compound & symmetry & system & theory & calculated energy gap [eV] & experiment \\
\hline
V2W4C3N3 & P3m1 & on the lattice of Nb2W4C3N3 & r2SCAN+D3(BJ)-ATM+SOC & 0.00 & - \\
Sc$_3$CoPt$_2$ & P4/mmm & ε$_{biax}$ = +0.75% in the (001) plane & DFT (LDA) & 0.00 & - \\
Ta3Mn2Pd & P4/mmm & - & DFT-r2SCAN & 0.00 & - \\
bromoform (CHBr$_3$) & P6$_3$ & external pressure of 4.5 GPa & optB88-vdW & 3.38 & - \\
monoclinic Ba$_2$BiTaO$_6$ & - & - & HLE16 & 3.00 & Ba2BiTaO6 (R-3): band gap = 3.2 eV (film, 40 nm, optical absorption) \\
Sn$_4$C$_2$TeSe & P-6m2 & - & HSE12 & 0.00 & - \\
Cu2ZnGeS4 & Ama2 & -1.5% biaxial strain in the (100) plane & DFT-r2SCAN & 0.00 & unstrained Cu2ZnGeS4 (wurtz-stannite, Pmn21): band gap = 2.25 eV (direct) \\
orthorhombic zinc silicon nitride & - & - & HSE06@PBE & 4.88 & - \\
Ba$_6$Bi$_3$Se$_2$ & I4/mmm & - & DFT-HSE06 & 0.00 & - \\
Ga$_7$AlTeSe$_7$ & P3m1 & - & HSE06+D3 & 1.55 & - \\
AuH$_4$WNTe$_4$ & I-4 & - & TPSSh & 0.99 & - \\
3R-tungsten(IV) sulfide & R3m & +1.5% uniaxial deformation along [1-100] & HSE06+D3 & 1.66 & unstrained WS2 (3R, R3m): optical gap = 2.07 eV \\